DFT results

compound; symmetry; case; functional; remark; calculated smallest direct gap [eV]; experiment
Ge4 H1; -; two-dimensional crystal; DFT (PBEsol); -; 0.148; -
Ga2 P1 Sb1; Pmn21, orthorhombic; (100) surface plane, 4.1 Å thick film; PBE+D3(BJ); -; 1.644; -
H4NBr; P-43m; (110) surface, 8.4 Å film; DFT (r2SCAN); -; 4.340; -
Al1 N1; Fm-3m, cubic; -; DFT (PBE); -; 5.311; Al1 N1 (F-43m): smallest direct gap = 5.93 eV (film, spectroscopic ellipsometry)
S3 Sb4 Te3; Cm, monoclinic; two-dimensional crystal, layer count 3; PBE+D3(BJ); doubtful: the gap is so narrow that the bands may be crossed or inverted; 0.063; -
Ge1 Pb1 S1 Se1; Pmn21, orthorhombic; (100) surface plane, 8.0 Å thick film; MS2; -; 1.071; -
S2 Sc2 Se1; I-4m2, tetragonal; (100) surface plane, 5.7 Å thick film; HSE06+D3(BJ); doubtful: the run may have ended in a false, metastable or unconverged electronic or spin state; 0.236; -
2H-MoTe2; -; two-dimensional crystal, layer count 2; DFT (r2SCAN); -; 1.126; MoTe2 (P63/mmc): smallest direct gap = 1.06 eV (roughly, as the A exciton's energy, at an unstated temperature, by spectroscopic ellipsometry, on exfoliated multilayer flakes)